Calculated properties

At the SevenNet-0 (machine-learned potential) level, AgTeF6 (Fm-3m) shows a formation energy of -1.77 eV/atom. At the MN12-SX level, tetragonal Ca3Ga2O6 (I4/mmm) (at 6 GPa) shows a theoretical band gap of 3.59 eV. At the SCAN level, tetragonal CaIrCuSi2 (I-4m2) shows a formation energy of -0.65 eV/atom. At the HSE06 level, monoclinic GaSbTa2O8 (P2) (remark: doubtful: the cell and its end members may not have kept one structure) shows an energy of mixing from SbTaO4 and GaTaO4 in the Pnc2 structure of 40.21 meV/atom. At the HSEsol level, monoclinic LaAuS2 (P2_1/m) (+3.6% uniaxial strain parallel to [100]) shows a theoretical band gap of 2.24 eV. At the HSE06 level, trigonal HfVInC (P-3m1) (using the TiVInC cell parameters) shows a theoretical band gap of 0.00 eV. In the lab, Ba2MgTeO6 (Fm-3m) shows a highest zone-centre phonon of 724 cm⁻¹ (powder, Raman). According to PBEsol, double perovskite Ba2MgTeO6 (remark: without LO-TO splitting) has a highest zone-center phonon frequency of 714 cm-1. According to r2SCAN, hexagonal Fe3Ni3SbAs2 (P-62m) (remark: not the ground state) has a density of states within about 0.4 eV of the Fermi level of 0.581 states/eV per atom, a spin polarisation near the Fermi level of -26.89 %, a highest zone-centre vibration of the computed cell of 289.9 cm⁻¹ and a largest spin moment on one atom of 2.955 μB. At the PET-OMat-S (machine-learned potential) level, tetragonal FePd (I4_1/amd) (+0.5% biaxial strain parallel to (001)) shows a lowest optical phonon at the zone centre (negative if imaginary) of 152.8 cm⁻¹. At the HSE06 level, tetragonal PdNiAuSn (I-4m2) shows a density of states within about 0.2 eV of the Fermi level of 0.360 states/eV per atom and a mean Fermi velocity of 9.791 10⁵ m/s. According to r2SCAN, MgK2ZnF6 (Fm-3m) has a static dielectric constant of 7.1. According to PET-OMat-S (machine-learned potential), rhombohedral CsIrSe2 (R3m) has a formation energy of -0.58 eV/atom. According to MACE-MPA-0+D3(BJ) (machine-learned potential), monoclinic BaSb2O6 (C2/m) has a formation energy of -2.01 eV/atom. In experiments on WO3 (P21/c), the band gap is 2.7 eV (n-type). According to HSE06, WO3 (P-421m) (+1.5% biaxial strain in the (001) plane) has a theoretical band gap of 3.03 eV. At the HSE12s level, AlCd (P-3m1) (2 + 2 superlattice) (remark: doubtful: differences from other cells or methods may come from unequal k-meshes, smearings or other settings) shows a density of states within about 0.4 eV of the Fermi level of 0.306 states/eV per atom. Experiment gives unstrained Al5C3N (P63mc) a highest zone-centre phonon of 855 cm⁻¹ (powder, Raman backscattering). According to r2SCAN, hexagonal Al5C3N (P6_3mc) (+1.5% biaxial strain parallel to (10-10)) (remark: without LO-TO splitting) has a highest zone-center phonon frequency of 859 cm-1.